* 1T-SnSe2 (P-3m1), +1% biaxial strain in the (0001) plane: PBE+D3(BJ) lattice strain perpendicular to the (0001) planes -1.196 %
* trigonal Mg3CdZn2Se6 (P3m1), on the lattice of Mg3CdZn2S6: r2SCAN meta-GGA effective mass of electrons 0.18 mₑ
* cubic CoTi2O4 (Fd-3m): GGA-PBEsol (remark: doubtful) formation enthalpy -2.4 eV per atom
* rock-salt SrTe (Fm-3m), +2% uniaxial strain along [111], other dimensions held: GW (G₀W₀@PBE) computed band gap E_g 2.9 eV [expt.: unstrained SrTe (Fm-3m): smallest direct gap = 3.6 eV (optical spectroscopy)]
* tetragonal BaSnO2S (P4/mmm), at 8 GPa: PBE+D3 (remark: doubtful) electronic density of states near the Fermi level (within about 0.2 eV) 0.054 states/eV per atom
* orthorhombic Ag3Cu3Sn2 (Amm2), +1% biaxial strain in the (010) plane: GGA-PBE volume 17 Å3/atom
* monoclinic Cu2PbZrS4 (Pm): GGA-PBEsol density ρ 5.928 g cm⁻³, average distance from each atom to its closest neighbor 2.368 Å, a 5.992 Å, unit cell dimension b 3.772 Å, cell length c 6.869 Å, cell angle beta (conventional cell) 92.32 degrees
* ScCu2InO4 (P-3m1), -1% biaxial strain in the (0001) plane: MACE-MPA-0 (machine-learned potential) (remark: without LO-TO splitting) ω_max(Γ) 682 cm^-1
* TaNbSb2 (Imm2): MACE-MPA-0+D3(BJ) (machine-learned potential) formation enthalpy -0.1 eV per atom
* ZrHfGe2 (Pmmn): PET-MAD-S 1.6 (machine-learned potential) volume 19 Å3/atom
* benitoite-type BaZrSi3O9, -1.5% biaxial strain in the (0001) plane: rigid-ion Morse (force field) volume 14 Å3/atom
* tetragonal SnCdSeTe (P4/mmm): PET-MAD-S 1.6 (machine-learned potential) elastic stiffness constant C44 17.55 GPa, VRH Poisson's ratio 0.282, longitudinal sound velocity v_l (polycrystalline) 3.597 km s⁻¹, transverse wave speed c_T in a polycrystalline solid 1.982 km s⁻¹, elastic Debye temperature θ_D 217.5 K